First-principles data

Task: estimate the r²SCAN result for the Sr-Ni-In compound SrNiIn4 (Cmcm, #63).
Answer: net magnetic moment μ 0.00 Bohr magnetons per atom

Q: What does r²SCAN give for the barium zinc oxide BaZn3O4 (Cmcm, #63)?
A: The net magnetic moment μ is 0.00 Bohr magnetons per atom.

Task: estimate the HSE06 result for BaWO3F2 (Pmmn, #59).
Answer: net magnetic moment μ 0.00 Bohr magnetons per atom

Q: What does r2SCAN+U give for FePdPtScO6 (Cccm, #66)?
A: The net magnetic moment μ is 0.00 Bohr magnetons per atom.

Q: What does r2SCAN+rVV10 give for Ag6SiO4(SO4) (I4_1/amd, #141)?
A: The net magnetic moment μ is 0.00 Bohr magnetons per atom.

Task: estimate the r²SCAN result for the uranium niobium oxide UNbO5 (Pbcm, #57).
Answer: net magnetic moment μ 0.00 Bohr magnetons per atom

Task: estimate the r²SCAN result for the vanadium germanide V5Ge3 (I4/mcm, #140).
Answer: net magnetic moment μ 0.00 Bohr magnetons per atom

Q: What does r²SCAN give for W3MoAl4B4 (Imm2)?
A: The net magnetic moment μ is 0.00 Bohr magnetons per atom.

Q: What does r²SCAN give for wurtzite BeTe (P63mc)?
A: The net magnetic moment μ is 0.00 Bohr magnetons per atom.

Task: estimate the r2SCAN+U result for the rubidium chromium vanadium oxide RbCrV3O8 (Cm, #8) (remark: the magnetic order is undecided).
Answer: net magnetic moment μ 0.46 Bohr magnetons per atom

Q: What does r²SCAN give for the Na-Cu compound NaCu2 (Fd-3m, #227)?
A: The net magnetic moment μ is 0.00 Bohr magnetons per atom.

Task: estimate the r²SCAN result for the potassium palladium carbide K2PdC2 (P-3m1, #164).
Answer: net magnetic moment μ 0.00 Bohr magnetons per atom

Task: estimate the r²SCAN result for the iron phosphide FeP4 (C222_1, #20).
Answer: net magnetic moment μ 0.00 Bohr magnetons per atom

Task: estimate the r²SCAN result for the tantalum vanadium boride Ta3VB8 (Fmmm, #69).
Answer: net magnetic moment μ 0.08 Bohr magnetons per atom

Task: estimate the r²SCAN result for the Pd-Zn compound Pd6Zn5 (I4/mmm, #139).
Answer: net magnetic moment μ 0.00 Bohr magnetons per atom

Q: What does r²SCAN give for the titanium gallium silicide TiGaSi (Cmcm, #63)?
A: The net magnetic moment μ is 0.00 Bohr magnetons per atom.

Q: What does r2SCAN+U give for the strontium vanadium oxide SrV10O15 (Cmce, #64) (remark: the magnetic order is undecided)?
A: The net magnetic moment μ is 0.00 Bohr magnetons per atom.

Q: What does r²SCAN give for the lanthanum copper oxide LaCu2O4 (C2/m, #12)?
A: The net magnetic moment μ is 0.00 Bohr magnetons per atom.

Q: What does r²SCAN give for the osmium silicide OsSi2 (P4/mmm, #123)?
A: The net magnetic moment μ is 0.00 Bohr magnetons per atom.

Q: What does r²SCAN give for PbCu2SiTe4 (I-42m, #121)?
A: The net magnetic moment μ is 0.00 Bohr magnetons per atom.

Task: estimate the r²SCAN result for SnTaO3N (Amm2).
Answer: net magnetic moment μ 0.00 Bohr magnetons per atom

Task: estimate the r²SCAN result for β-Ta (P42/mnm).
Answer: net magnetic moment μ 0.00 Bohr magnetons per atom

Task: estimate the r²SCAN result for Mg4RhPd6As6 (Im-3m).
Answer: net magnetic moment μ 0.00 Bohr magnetons per atom

Q: What does r2SCAN+U give for cubic perovskite RbNiF3?
A: The net magnetic moment μ is 0.00 Bohr magnetons per atom.
When RbNiF3 (P63/mmc) is measured, the net moment is 0.151 μB/atom (at 4.2 K, from the saturation magnetisation, on a single crystal).

Task: estimate the r²SCAN result for Mg2PdH4 (C2/c).
Answer: net magnetic moment μ 0.00 Bohr magnetons per atom

Q: What does HSE06 give for Cs4ZnPbBi2Te2 (Pccm, #49)?
A: The net magnetic moment μ is 0.00 Bohr magnetons per atom.

Q: What does r²SCAN give for W5B4C3 (R3m, #160)?
A: The net magnetic moment μ is 0.00 Bohr magnetons per atom.

Task: estimate the r2SCAN+rVV10 result for the strontium copper scandium telluride SrCuScTe3 (Cmcm, #63).
Answer: net magnetic moment μ 0.00 Bohr magnetons per atom

Q: What does r2SCAN+U give for the gallium vanadium oxide GaVO3 (R-3, #148)?
A: The net magnetic moment μ is 0.00 Bohr magnetons per atom.

Task: estimate the r2SCAN+rVV10 result for GeSe (P63mc).
Answer: net magnetic moment μ 0.00 Bohr magnetons per atom

Q: What does r2SCAN+rVV10 give for the hafnium niobium oxide HfNbO4 (Cmmm, #65)?
A: The net magnetic moment μ is 0.00 Bohr magnetons per atom.

Q: What does r²SCAN give for the platinum copper silicide PtCuSi (Pnma, #62)?
A: The net magnetic moment μ is 0.00 Bohr magnetons per atom.